DFT results

Bi2 Se4 Sr3 Te2 in R-3m | r²SCAN+D3(BJ) | mass per unit volume 5.968 g/cc | mean NN distance 3.080 Å | a-axis lattice constant 4.367 Å | unit-cell parameter c 63.27 Å | average distance from the Se site to its 6 nearest neighbors 3.111 Å
Au6 Nb1 Zn1 in P4/mmm | GGA-PBEsol | mass per unit volume 16.51 g/cc | mean NN distance 2.786 Å | average distance from the Nb site to its 12 nearest neighbors 2.967 Å
Bi2 K2 Rb2 Zn1 in R-3m | GGA-PBEsol | mass per unit volume 3.833 g/cc | mean NN distance 3.176 Å | a-axis lattice constant 6.161 Å | unit-cell parameter c 28.96 Å | average distance from the Rb site to its 6 nearest neighbors 3.779 Å
MgLi2SnS4 in I-42m | r²SCAN | mass per unit volume 2.694 g/cc | mean NN distance 2.416 Å | a-axis lattice constant 5.563 Å | unit-cell parameter c 11.36 Å | average distance from the Li site to its 4 nearest neighbors 2.420 Å
Au3 Ni1 Zr2 in P4mm | r²SCAN | mass per unit volume 13.03 g/cc | mean NN distance 2.785 Å | a-axis lattice constant 3.503 Å | unit-cell parameter c 8.640 Å | average distance from the Ni site to its 10 nearest neighbors 2.818 Å
Hg1 Se2 Te2 Zn3 in Pmm2 | GGA-PBEsol | mass per unit volume 6.313 g/cc | mean NN distance 2.550 Å | a-axis lattice constant 4.213 Å | length of lattice vector b 4.234 Å | unit-cell parameter c 11.94 Å | average distance from the Hg site to its 4 nearest neighbors 2.718 Å
Fe3 Mo1 Nb2 in R-3m | r²SCAN | mass per unit volume 9.132 g/cc | mean NN distance 2.528 Å | a-axis lattice constant 4.956 Å | unit-cell parameter c 11.53 Å | average distance from the Fe site to its 6 nearest neighbors 2.450 Å
Cu3SbS4 in P-43m | r²SCAN | mass per unit volume 4.720 g/cc | mean NN distance 2.307 Å | a-axis lattice constant 5.372 Å | average distance from the Sb site to its 4 nearest neighbors 2.456 Å [lab value: Cu3SbS4 (famatinite, I-42m): density 4.687 g/cm³ (299 K, X-ray density)]
Al1 In1 Lu1 Zr1 in P4mm | r²SCAN | mass per unit volume 7.835 g/cc | mean NN distance 3.044 Å | a-axis lattice constant 3.148 Å | unit-cell parameter c 8.723 Å | average distance from the Lu site to its 12 nearest neighbors 3.156 Å
RbCuSe in P63/mmc | GGA-PBEsol | mass per unit volume 4.963 g/cc | mean NN distance 2.765 Å | a-axis lattice constant 4.146 Å | unit-cell parameter c 10.25 Å | average distance from the Rb site to its 12 nearest neighbors 3.506 Å
SnTiTe4 in P2/m | r²SCAN+rVV10 | mass per unit volume 6.137 g/cc | mean NN distance 2.810 Å | a-axis lattice constant 6.513 Å | length of lattice vector b 3.898 Å | unit-cell parameter c 7.218 Å | angle between the a and c axes of the conventional cell 91.27 °
Au3 Ga1 Sr1 in P4/nmm | r²SCAN | mass per unit volume 11.17 g/cc | mean NN distance 2.685 Å | a-axis lattice constant 6.422 Å | unit-cell parameter c 5.396 Å | average distance from the Ga site to its 5 nearest neighbors 2.554 Å
C8 Hf3 Sc5 in R-3m | r²SCAN | mass per unit volume 7.017 g/cc | mean NN distance 2.314 Å | a-axis lattice constant 6.591 Å | unit-cell parameter c 16.16 Å | average distance from the C site to its 6 nearest neighbors 2.331 Å
MgHgBeS3 in P3m1 | GGA-PBEsol | mass per unit volume 4.462 g/cc | mean NN distance 2.293 Å | a-axis lattice constant 3.823 Å | unit-cell parameter c 19.42 Å | average distance from the Be site to its 4 nearest neighbors 2.233 Å
Ag5 Ge1 in Amm2 | r²SCAN | mass per unit volume 9.736 g/cc | mean NN distance 2.874 Å | a-axis lattice constant 4.743 Å | length of lattice vector b 2.874 Å | unit-cell parameter c 15.31 Å | average distance from the Ge site to its 12 nearest neighbors 2.911 Å
Hf5 Mo4 in P-3m1 | r²SCAN | mass per unit volume 12.51 g/cc | mean NN distance 2.661 Å | a-axis lattice constant 4.796 Å | unit-cell parameter c 8.508 Å | average distance from the Hf site to its first coordination shell 3.083 Å
Bi1 Ga1 O2 in C2/m | GGA-PBEsol | mass per unit volume 8.938 g/cc | mean NN distance 2.141 Å | a-axis lattice constant 5.472 Å | length of lattice vector b 3.134 Å | unit-cell parameter c 6.972 Å | angle between the a and c axes of the conventional cell 105.1 °
Y2Ti2Rh3 in R-3m | r²SCAN | mass per unit volume 6.863 g/cc | mean NN distance 2.686 Å | a-axis lattice constant 4.335 Å | unit-cell parameter c 25.97 Å | average distance from the Ti site to its 7 nearest neighbors 2.635 Å
Cu7 Ru3 in Cm | GGA-PBEsol | mass per unit volume 10.24 g/cc | mean NN distance 2.517 Å | a-axis lattice constant 15.56 Å | length of lattice vector b 2.632 Å | unit-cell parameter c 6.100 Å | angle between the a and c axes of the conventional cell 103.9 °
O8 Pb3 Sr1 V2 in Amm2 | r²SCAN | mass per unit volume 8.286 g/cc | mean NN distance 2.114 Å | a-axis lattice constant 5.377 Å | length of lattice vector b 5.377 Å | unit-cell parameter c 13.02 Å | average distance from the Pb site to its 9 nearest neighbors 2.697 Å
USn in R-3m | GGA-PBEsol | mass per unit volume 13.05 g/cc | mean NN distance 3.081 Å | a-axis lattice constant 3.081 Å | unit-cell parameter c 16.57 Å | shortest distance between tin and a neighbouring atom 3.081 Å
Ir1 Ni3 Si5 Ta3 in R3m | GGA-PBEsol | mass per unit volume 9.715 g/cc | mean NN distance 2.368 Å | a-axis lattice constant 3.901 Å | unit-cell parameter c 40.92 Å | average distance from the Ta site to its 10 nearest neighbors 2.713 Å
Fe1 Sn5 in I4/mcm | r²SCAN (remark: doubtful: two programs disagree under PBEsol) | mass per unit volume 7.400 g/cc
tetragonal BaNi2As2 in I4/mmm | GGA-PBEsol | mass per unit volume 6.953 g/cc | mean NN distance 2.541 Å | a-axis lattice constant 4.062 Å | unit-cell parameter c 11.71 Å | average distance from the Ni site to its 4 nearest neighbors 2.331 Å [lab value: a = 4.144, c = 11.656 Å (single crystal, 250 K, single-crystal X-ray diffraction)]